EuNi12B6 (R-3m): theory against experiment

### Volume
| source | value | notes |
|---|---|---|
| PBE | 10.29 Å³/atom | calculated |
| r2SCAN | 10.03 Å³/atom | calculated |
| expt. | 10.27 Å³/atom | diffraction |

### Density
| source | value | notes |
|---|---|---|
| PBE | 7.82 g/cm³ | calculated |
| r2SCAN | 8.03 g/cm³ | calculated |
| expt. | 7.84 g/cm³ | SrNi12B6 type, calculated from unit cell, X-ray diffraction |